{"formula": "chalcopyrite AgFeSe2", "sg": "I-42d", "xc": "MACE-MPA-0 (machine-learned potential)", "average volume per atom [A^3/atom]": 24}
{"formula": "SnSi₂C", "sg": "R3m", "xc": "HSE03", "average volume per atom [A^3/atom]": 18}
{"formula": "In₂SbTe", "sg": "P4/mmm", "xc": "TM", "average volume per atom [A^3/atom]": 28}
{"formula": "CaPb₂Te₃", "sg": "Immm", "xc": "PBEsol", "remark": "doubtful: it relaxed to a cell whose proportions differ from the given one's by over 8%", "average volume per atom [A^3/atom]": 33}
{"formula": "LiHClBr", "sg": "Cm", "xc": "PET-OMat-S (machine-learned potential)", "average volume per atom [A^3/atom]": 24}
{"formula": "Ga₃AlAs₂Sb₂", "sg": "P3m1", "xc": "LDA", "average volume per atom [A^3/atom]": 25}
{"formula": "Fr₂AsOCl₃F₂", "sg": "Cm", "xc": "PET-MAD-S 1.6 (machine-learned potential)", "average volume per atom [A^3/atom]": 26}
{"formula": "SnGe₅Si₂", "sg": "Cmm2", "case": "(001) in-plane biaxial strain of +1.5%", "xc": "HSE06", "average volume per atom [A^3/atom]": 24}
{"formula": "HgS", "sg": "P4₂/mnm", "xc": "AM05", "average volume per atom [A^3/atom]": 27, "expt.": "HgS (F-43m): volume 25.05 Å³/atom (diffraction)"}
{"formula": "MgZnRh₂N₂", "sg": "P4/mmm", "xc": "PET-OMAD-S (machine-learned potential)", "average volume per atom [A^3/atom]": 12}
{"formula": "ZrIn₃", "sg": "Fmmm", "xc": "HSE06", "average volume per atom [A^3/atom]": 22}
{"formula": "Hf2Ir", "sg": "I4/mcm", "xc": "AM05", "average volume per atom [A^3/atom]": 19}